Simulation summary

[PET-OMAD-S (machine-learned potential)] chalcopyrite CuInS2 (I-42d): bulk elastic modulus = 72 GPa [experiment: bulk modulus 75 GPa]
[PET-OMat-S (machine-learned potential)] Mg2SeTe (R3m), -2.4% biaxial strain in the (0001) plane: E_strain = 7.676 meV per atom, mean in-plane stress σ∥ (positive = tensile) = -1.701 GPa
[GGA-PBEsol] TaIrAl (I4mm): density of electronic states g(E) within roughly 0.2 eV on either side of the Fermi level = 0.601 states/eV per atom, mean magnitude of the group velocity on the Fermi surface = 4.149 10⁵ m/s, Hill shear modulus = 116.6 GPa, isotropic Young's modulus in the Voigt–Reuss–Hill (VRH) scheme = 298.0 GPa, stiffness matrix element C11 = 419.4 GPa, stiffness matrix element C12 = 103.9 GPa
[GGA-PBEsol] Na2CsNbO4 (I-42m), -3% biaxial strain in the (001) plane: E_strain = 9.354 meV per atom, mean in-plane stress σ∥ (positive = tensile) = -2.698 GPa
[PET-MAD-S 1.6 (machine-learned potential)] In5GaAs3PSb2 (P1), (010) in-plane biaxial strain of -2.4%: volume = 28.3 Å^3/atom
[HSE06] ordered W0.5Mo0.5Pt2 (P4/mmm), under uniaxial strain of +1.6% in the [001] direction: lowest ω_opt(Γ) (< 0 if imaginary) = 44.25 cm⁻¹
[HSE06] W2TaB2 (P4/mbm) (remark: without LO-TO splitting): highest-frequency Γ mode without LO–TO splitting = 603 cm⁻¹
[SevenNet-l3i5+D3(BJ) (machine-learned potential)] BaCaSbF (P4/nmm) (remark: doubtful: it relaxed to a cell whose proportions differ from the given one's by over 8%): ΔEf = -2.05 eV/atom
[HSE06] VTi2SiC4 (P3m1): bulk elastic modulus = 201 GPa
[LDA] Pt2CuZn5 (I4/mmm): ΔEf = -0.35 eV/atom
[HSE06] Cu2CdIn2Se5 (Cm): calculated band gap = 0.63 eV
[DD-r2SCANH] Ga5As3Se3 (Pmm2): calculated band gap = 1.55 eV [experiment: Ga2.5As1.5Se1.5 (alloy, sphalerite, F-43m): band gap 1.6 eV (conductivity and Hall vs temperature)]